Computed values

## Ir2ZnAl (Fm-3m)
r²SCAN results
volume per atom: 13.5 Å^3/atom

## Zr4Ir7Ge6 (Im-3m)
r²SCAN results
volume per atom: 16.2 Å^3/atom

## BaTiTe3 (P3m1)
GGA-PBEsol results
volume per atom: 32.4 Å^3/atom

## Fe3Ni (P4/mmm)
vdW-DF-cx results
volume per atom: 11.2 Å^3/atom

## Pb2Sn2HgS5 (Cm), Cm order with 14% unlike pairs
SevenNet-0 (machine-learned potential) results
volume per atom: 26.6 Å^3/atom

## Ga2AlSbSe3 (Cm)
r²SCAN results
volume per atom: 27.1 Å^3/atom

## YIn3C3 (P6_3/mmc)
PET-OMat-S (machine-learned potential) results
volume per atom: 16.6 Å^3/atom

## InGa4As4Sb (Cm)
r²SCAN results
volume per atom: 25.0 Å^3/atom

## MgZnS2 (P-4m2)
SevenNet-l3i5 (machine-learned potential) results
volume per atom: 21.7 Å^3/atom

## LaYAg3Zn (Cm), -1% (100) biaxial strain
r²SCAN results
volume per atom: 22.3 Å^3/atom

## C16H28CuN2O2 (C2/c), -2.25% (100) biaxial strain
rVV10 results
volume per atom: 8.4 Å^3/atom
measured: unstrained C16H28CuN2O2 (C2/c): volume = 9.14 Å³/atom (173 K, diffraction)

## Mg3Y4Ga (P4/mmm)
r²SCAN results
volume per atom: 26.3 Å^3/atom

## Zr4N3 (R3m), +1.6% (0001) biaxial strain
LDA results
volume per atom: 13.5 Å^3/atom

## Cu2CdHfSe2Te2 (Fmm2)
GGA-PBEsol results
volume per atom: 26.2 Å^3/atom

## Al2SbP (I-42d), at 0.5 gigapascals
HSE results
volume per atom: 25.6 Å^3/atom

## V3Re2Al (P4/mmm)
r²SCAN results
volume per atom: 14.0 Å^3/atom

## NbGaF3 (Pm-3m)
SCAN results
volume per atom: 15.5 Å^3/atom

## Ti2NiSi2 (P4/mbm)
optB88-vdW results
volume per atom: 14.0 Å^3/atom

## Co3Mn (P-6m2)
SevenNet-0 (machine-learned potential) results
volume per atom: 10.4 Å^3/atom

## Fe3Ni5 (R-3m)
PET-OMat-S (machine-learned potential) results
volume per atom: 11.1 Å^3/atom

## Sr2Ir (C2/m)
r2SCAN-L results
volume per atom: 32.0 Å^3/atom

## NiCuAl2 (Imm2), +2% biaxial strain in the (001) plane
GGA-PBEsol results
volume per atom: 13.0 Å^3/atom

## high quartz (SiO2), +2.4% [0001] uniaxial strain
non-SCC DFTB (tight binding) results
volume per atom: 13.1 Å^3/atom
measured: unstrained SiO2 (P6222): volume = 13.23 Å³/atom (diffraction)

## Ni6Cu2SnPb11 (Pm)
MACE-MPA-0 (machine-learned potential) results
volume per atom: 22.4 Å^3/atom